Ba3La4O9 (No. 146), p-type carriers | HSE06 + spin-orbit coupling | maximum power factor divided by relaxation time at 900 K 15 ×10¹⁰ W/(m K² s)
SnSe2 on Bi2Te2S | r²SCAN+rVV10 with HSE06 band edges | conduction band offset ΔE_c (positive if lower in Bi2Te2S) 0.032 eV
Ir4SnZn2Zr (No. 123) | r²SCAN | size of the Ir NMR quadrupolar coupling C_Q 300 MHz | highest Ir NQR frequency 150 MHz
Ga3Ti5Zr (No. 193) | r²SCAN (remark: The state that began with all its spins parallel lies 24 meV per spin above this order in r2SCAN, which is far more than in the model. So its spins don't follow the model, and none of these values can be relied on) | T_CW 122 K
rutile hafnium dioxide (No. 136), Nb dopant on a Hf site | r²SCAN with HSE06 band edges | (2−/3−) triple acceptor level below the conduction band 0.26 eV
Cu2GeSe4Sr (No. 40) | r²SCAN | u_rms(Sr) along a at 298 K 0.113 Å | rms displacement u_rms of Sr along [010] at T = 298 K 0.109 Å | rms vibrational amplitude of strontium in the c direction at 298 K 0.130 Å | u_rms(Cu) along a at 298 K 0.119 Å | rms displacement u_rms of Cu along [010] at T = 298 K 0.141 Å | rms vibrational amplitude of copper in the c direction at 298 K 0.125 Å
F8Hg2Sr (No. 97) | r²SCAN | per-axis rms displacement of Sr atoms from equilibrium at 0 K 0.044 Å | per-axis rms displacement of Hg atoms from equilibrium at 0 K 0.038 Å | per-axis rms displacement of F atoms from equilibrium at 0 K 0.074 Å
tungsten(IV) selenide (No. 187) | r²SCAN+rVV10 shifted to the HSE06 gap | 589 nm absorption coefficient due to k-conserving transitions 10 per μm
Zr3PtC (Cmcm) | r²SCAN | V_zz(Pt) 32.0 ×10²¹ V/m² | EFG asymmetry (Pt) 0.61
film of Zr3GeO8(001) [I-42m] on SiO2(110) [I-42d] | r²SCAN+rVV10 with HSE06 band edges | valence band offset ΔE_v (positive if lower in SiO2) 0.59 eV | conduction band offset ΔE_c (positive if lower in SiO2) -1.52 eV
CuAu2Zn (P4/mmm) | r²SCAN | size of the Au NMR quadrupolar coupling C_Q 40.0 MHz | highest Au NQR frequency 20.0 MHz
FeHf2Sc (No. 63) | r²SCAN + spin-orbit coupling | orbital contribution to the Sc magnetic moment with spins oriented along the c axis 0.008 μB | orbital contribution to the Hf magnetic moment with spins oriented along the c axis -0.035 μB | orbital contribution to the Fe magnetic moment with spins oriented along the c axis 0.020 μB | m_orb(Sc) for M ∥ a -0.009 μB
IrO2 on CdZnTe2(001) | r²SCAN with HSE06 band edges (remark: this method failed a lab check: a barrier's change between two contacts on one III–V crystal; this method failed a lab check: a barrier's change between two nitrides or other such compounds on Si or Ge) | barrier height Φ_Bn 1.06 eV | barrier height Φ_Bp 0.42 eV
Ga2Pd9V (No. 123) | r²SCAN + spin-orbit coupling | magnetocrystalline anisotropy energy per unit volume 0.043 MJ/m³ | magnetic anisotropy ΔE 0.047 meV per magnetic atom
AgCuF3 (No. 74) | HSE06 | largest absolute integrated magnetization in any Cu atomic sphere 0.86 μB
chalcopyrite BCuS2, neutral B vacancy, boron-rich environment | r²SCAN (remark: ends as Cu on B's site, 4.5 Å from a vacancy of Cu) | energy of formation 1.5 eV
Ca8PN4 (F-43m) | r²SCAN | phosphorus 3p occupation number per atom 4.9 | normalized first moment of the occupied P 3p projected density of states about the VBM -1.15 eV | nitrogen 2p occupation number per atom 4.9 | normalized first moment of the occupied N 2p projected density of states about the VBM -1.18 eV
CeK2O8P2 (No. 141), using the r²SCAN-relaxed structure | HLE17 | calculated direct band gap 1.19 eV; vs experimental value: CeK2O8P2 (P21/c): band gap = 2.46 eV (optical absorption)
KO6OsTe (No. 149) | r²SCAN | size of the Os NMR quadrupolar coupling C_Q 184 MHz | highest Os NQR frequency 92.3 MHz
Cl2F8Na (No. 15) | r²SCAN | mean atomic volume 15 A^3/atom
O12P3TaZr (No. 161), calculated at 300 K | r²SCAN | κ_ph ∥ a 1.7 W m⁻¹ K⁻¹ | κ_L along b 1.7 W m⁻¹ K⁻¹ | lattice thermal conductivity κ_l in the c direction 1.3 W m⁻¹ K⁻¹
Au2Ba2Sr (No. 127), Mössbauer signal from 197Au nuclei | r²SCAN | gold quadrupole splitting Δ -0.27 mm/s | V_zz(Au) -2.26 ×10²¹ V/m² | EFG asymmetry (Au) 0.88
FeLi3O4 (No. 13) | r²SCAN + spin-orbit coupling | Fe orbital moment for magnetization along [4 0 −3] 0.004 μB | m_orb(Fe) for M ∥ b 0.003 μB
Hf2IrNZr (No. 63), Mössbauer signal from 193Ir nuclei | r²SCAN | iridium quadrupole splitting Δ 6.32 mm/s | V_zz(Ir) 39.3 ×10²¹ V/m² | EFG asymmetry (Ir) 0.50
beta-lithium boronitride, B interstitial | r²SCAN with HSE06 band edges (remark: further charges may be stable) | (−/2−) double acceptor level above the valence band 3.91 eV | (−/2−) double acceptor level below the conduction band 0.79 eV | (2−/3−) triple acceptor level above the valence band 4.39 eV | (2−/3−) triple acceptor level below the conduction band 0.32 eV
tin(II) oxide carbodiimide (No. 56), Mn dopant on a Sn site, equilibrated with the crystal's decomposition phases | r²SCAN with HSE06 band edges | E_form (E_F at midgap) 0.86 eV
As4GeTe7 (No. 164) | r²SCAN + spin-orbit coupling (remark: The undoped crystal's own electrons and holes change the coefficient by 10 μV/K or more up to 10¹⁸ per cm³ at 300 K, up to 10¹⁹ at 600 K and up to 10²⁰ at 900 K, and the second set's often at heavier doping and lower temperature too. Those values, of which some even have their sign reversed, hang on the gap, and on giving electrons and holes the same relaxation time. r2SCAN usually makes a gap too narrow) | Seebeck tensor component S_aa at 300 K without doping -8 uV/K | Seebeck tensor component S_aa at 600 K without doping -14 uV/K | Seebeck tensor component S_aa at 900 K without doping -34 uV/K | intrinsic S_cc(300 K) 443 uV/K | intrinsic S_cc(600 K) 223 uV/K
Sc3FeC3 (Cmcm) | r²SCAN + spin-orbit coupling | m_orb(Fe) for M ∥ b 0.025 μB | m_orb(Fe) for M ∥ a 0.027 μB
Cl10Gd6Ir (No. 2) | r²SCAN+rVV10 | V_zz(Ir) 45.7 ×10²¹ V/m² | EFG asymmetry (Ir) 0.40 | size of the Ir NMR quadrupolar coupling C_Q 902 MHz | highest Ir NQR frequency 463 MHz
M'-lutetium orthotantalate, W dopant on a Ta site, under the most favorable growth conditions for the defect | r²SCAN with HSE06 band edges | E_form (E_F at midgap) -0.62 eV
CeLi2P2 (No. 164), electrons in the conduction band | HSE06 + spin-orbit coupling (remark: The electrons are so heavy that they may hop rather than move in bands, which the calculation assumes) | Seebeck coefficient (1e+18 cm⁻³ doping, 600 K) -847 uV/K | Seebeck coefficient (1e+19 cm⁻³ doping, 600 K) -648 uV/K | Seebeck coefficient (1e+20 cm⁻³ doping, 600 K) -451 uV/K | Seebeck coefficient (1e+21 cm⁻³ doping, 600 K) -257 uV/K
Au2Pd3Sn8 (No. 65) | r²SCAN | V_zz(Au) 2.59 ×10²¹ V/m² | EFG asymmetry (Au) 0.67 | size of the Au NMR quadrupolar coupling C_Q 34.3 MHz | highest Au NQR frequency 18.4 MHz